Comparing methods with experiment: volume

C6H4O4N2 (P21/c). Calculations give 9.94 Å³/atom with r²SCAN+rVV10, 9.967 Å³/atom with r²SCAN+D3(BJ), 9.987 Å³/atom with rVV10, 10.38 Å³/atom with HSE06+D3, 9.457 Å³/atom with DFT-LDA, 10.13 Å³/atom with PET-OMAD-S+D3(BJ) (machine-learned potential) and 10.2 Å³/atom with r²SCAN+D4. Experiment gives 10.37 Å³/atom (90 K, diffraction) and 10.42 Å³/atom (diffraction).

Zn3Sb4O6F6 (I-43m). Calculations give 14.33 Å³/atom with r²SCAN and 14.57 Å³/atom with HSE. Measurements give 14.14 Å³/atom (293 K, diffraction).

NdNi2As2 (P4/nmm). Calculations give 15.69 Å³/atom with DFT-LDA, 16.12 Å³/atom with GGA-PBEsol, 16.78 Å³/atom with GGA-PBE and 16.5 Å³/atom with r²SCAN. In the lab it is 16.15 Å³/atom (diffraction).

BaBi6O4(PO4)4 (P-1). Calculations give 14.29 Å³/atom with HSE and 14.05 Å³/atom with r²SCAN. Experiment gives 13.81 Å³/atom (293 K, diffraction).

C2H4N6O2 (C2/c). Calculations give 9.47 Å³/atom with r²SCAN+rVV10. In the lab it is 9.95 Å³/atom (150 K, diffraction).

TiB2 (P6/mmm). Calculations give 8.45 Å³/atom with a learned potential, on a structure that the potential relaxed and DFT didn't, by a learned potential, on a structure that it relaxed and DFT didn't. In the lab it is 8.59 Å³/atom (diffraction).

TiGeSb (P4/nmm). Calculations give 19.12 Å³/atom with PET-OMat-S (machine-learned potential), 19.12 Å³/atom with GGA-PBE, 19.48 Å³/atom with rev-vdW-DF2, 18.62 Å³/atom with r²SCAN+rVV10, 18.3 Å³/atom with GGA-PBEsol, 19.07 Å³/atom with SevenNet-0 (machine-learned potential) and 18.82 Å³/atom with r²SCAN. In the lab it is 18.76 Å³/atom (295 K, diffraction).

C4H10N12O8 (C2/c). Calculations give 9.855 Å³/atom with r²SCAN+D4, 9.911 Å³/atom with rVV10, 9.825 Å³/atom with r²SCAN+D3(BJ) and 9.63 Å³/atom with r²SCAN+rVV10. Measurements give 10.27 Å³/atom (296 K, diffraction).

C4H5N3O4S (P21/c). Calculations give 9.85 Å³/atom with r²SCAN+rVV10. In the lab it is 10.30 Å³/atom (150 K, diffraction).

C14 Laves phase KAu2 (P63/mmc). Calculations give 23.71 Å³/atom with GGA-PBE, 25.09 Å³/atom with CHGNet 0.3.0 (machine-learned potential), 22.8 Å³/atom with r²SCAN and 22.88 Å³/atom with PET-MAD-S 1.6 (machine-learned potential). Experiment gives 22.34 Å³/atom (diffraction).

cubic BaCl2. Calculations give 32.91 Å³/atom with r²SCAN, 30.85 Å³/atom with PBEsol+D3(BJ), 31.72 Å³/atom with PET-OMAD-S (machine-learned potential), 33.64 Å³/atom with GGA-PBE, 32.41 Å³/atom with PET-MAD-S 1.6+D3(BJ) (machine-learned potential), 31.44 Å³/atom with GGA-PBEsol, 34.06 Å³/atom with revPBE+D3 and 30.34 Å³/atom with DFT-LDA. In the lab it is 32.95 Å³/atom (diffraction).

Rb3BAs2 (C2/c). Calculations give 33.55 Å³/atom with GGA-PBEsol, 35.31 Å³/atom with HSE, 31.71 Å³/atom with DFT-LDA, 34.87 Å³/atom with r²SCAN, 35.88 Å³/atom with GGA-PBE, 33.61 Å³/atom with PBEsol0, 34.68 Å³/atom with PET-MAD-S 1.6 (machine-learned potential) and 33.88 Å³/atom with r²SCAN+rVV10. Experiment gives 34.62 Å³/atom (diffraction).